Calculated properties

Nb3N5 (Cmcm), (001) surface, 10.3 Å film
functional: PBE
calculated smallest direct gap: 1.028 eV

ordered Zr0.75Ti0.25Li (I4mm)
functional: PET-OMat-S (machine-learned potential)
shear modulus (Hill average): 16.69 GPa
Young's modulus (Hill average): 41.73 GPa
highest zone-centre vibration of the computed cell: 338.0 cm⁻¹
energy of mixing from ZrLi and TiLi in the P4/nmm structure: 11.80 meV/atom
Poisson's ratio (Hill average): 0.250
longitudinal speed of sound in a polycrystal: 3.820 km/s

SrBiO2I (Cmcm)
functional: MACE-MPA-0 (machine-learned potential)
volume: 24.2 Å³ per atom
expt.: volume = 22.80 Å³/atom (diffraction)

α-nickel sulphide(10-10) (P63/mmc), film thickness 14.9 Å
functional: MACE-MPA-0 (machine-learned potential)
surface energy: 0.53 J/m²

HfVSi(100) (P4/nmm), film thickness 9.1 Å
functional: PBEsol
work function: 4.16 eV

LuScSi2O7 (C2)
functional: HSEsol
calculated widest gap near the Fermi level: 6.540 eV
calculated gap between filled and empty levels: 6.540 eV

ordered Ge1.5Si1.5N4 (P-6), neutral N vacancy (V_N) (next to 2 Ge and 1 Si), 28-site supercell, all Δμ = 0 relative to the elemental phases
functional: PBE
formation energy: 2.84 eV

L10 MnGa (P4/mmm), (110) surface, 5.6 Å film
functional: LDA
magnetic moment: 1.16 μB per atom

titanium(III) nitride(110), film thickness 7.5 Å
functional: WC
remark: doubtful: it includes the strain energy of another functional's geometry
surface energy: 2.98 J/m²

Sn2SiGeC4 (P-4m2), In substituting for Sn, 1 in 8
functional: revPBE
calculated widest gap near the Fermi level: 1.147 eV
calculated gap between filled and empty levels: 0.000 eV

MgGeNP (P3m1)
functional: optB88-vdW
volume: 17.5 Å³ per atom

rubidium hexachloroplumbate(IV) (Fm-3m), Ga atom occupying a Pb lattice site (Ga_Pb), on 1 of 4 sublattice sites
functional: PBEsol
remark: doubtful
net spin moment of the cell: 0.500 μB

cuprostibite (dicopper antimonide), (001) surface plane, film thickness 18.4 Å
functional: PBE
remark: doubtful
density of states within about 0.2 eV of the Fermi level: 0.382 states/eV per atom

HfNbAlC (P-3m1), N atom occupying a C lattice site (N_C) (next to 6 Nb), on 1 of 8 sublattice sites
functional: PBE
density of states within about 0.4 eV of the Fermi level: 0.359 states/eV per atom

CaSiGe (R3m)
functional: r2SCAN
density of states within about 0.2 eV of the Fermi level: 0.188 states/eV per atom
mean Fermi velocity: 4.088 10⁵ m/s

HfZr2CN2(10-10) (P-3m1), film thickness 8.4 Å
functional: r2SCAN
remark: doubtful: it includes the strain energy of another functional's geometry
surface energy: 2.82 J/m²